| compound | space group | case | theory | remark | result | experiment |
|---|---|---|---|---|---|---|
| orthorhombic TiRu6Si5 | Cmmm, No. 65 | - | DFT-PBEsol | - | bulk elastic modulus 272 GPa | - |
| cubic SiS2 (silicon disulfide) | Pa-3, No. 205 | - | DFT (LDA) | - | cell volume per atom 15.1 Å³ per atom | SiS2 (I-42d): volume 21.34 Å³/atom (diffraction) |
| cubic BeTiIrGa | F-43m, No. 216 | - | PET-OMAD-S (machine-learned potential) | without LO-TO splitting | highest Γ-point phonon frequency 339 cm⁻¹ | - |
| orthorhombic Cu2CdSiSe2Te2 | Fmm2, No. 42 | - | r2SCAN50 | - | theoretical minimum vertical band gap 3.544 eV | - |
| Hf5Sb4 | P63/mcm | - | DFT-HSE06 | - | cell volume per atom 21.6 Å³ per atom | - |
| rhombohedral Mg2Cd2S3Se | R3m, No. 160 | - | DFT-PBEsol | - | directionally averaged hole effective mass (harmonic mean) 0.442 m_e; modulus of rigidity (Hill average) 17.12 GPa; Hill Young's modulus E_H 46.69 GPa; second-order elastic constant C11 86.18 GPa; second-order elastic constant C12 45.71 GPa | - |
| Sc2S2Se | R-3m | - | vdW-DF3-opt2 | - | cell volume per atom 22.1 Å³ per atom | - |
| trigonal Zr6CO2 | P-31m, No. 162 | fixed Ti6CO2 cell | mBEEF | - | electronic DOS in a window of about ±0.2 eV centered on the Fermi energy 0.763 states/eV per atom | - |
| monoclinic CrTi2HfC2N2 | Cm, No. 8 | ordering with Cm symmetry, 42% of pairs unlike | DFT-HSE06 | - | theoretical band gap 0.00 eV | - |
| Ca2HgO2Br2 | C2/m | - | DFT-r2SCAN | - | directionally averaged hole effective mass (harmonic mean) 1.149 m_e | - |
| GaAlO3 | P2/m | - | DFT-PBEsol | - | unit cell dimension a 4.727 Å; unit-cell edge length b 3.060 Å; c-axis length 9.881 Å; mass density 3.362 g/cm^3; average nearest-neighbor distance ⟨d_NN⟩ 1.750 Å; conventional unit cell angle β 90.56 ° | - |
| orthorhombic Cu2CdGeSe2Te2 | Fmm2, No. 42 | uniaxially strained by -1.6% along [100] | DFT-PBEsol | - | cell volume per atom 25.1 Å³ per atom | - |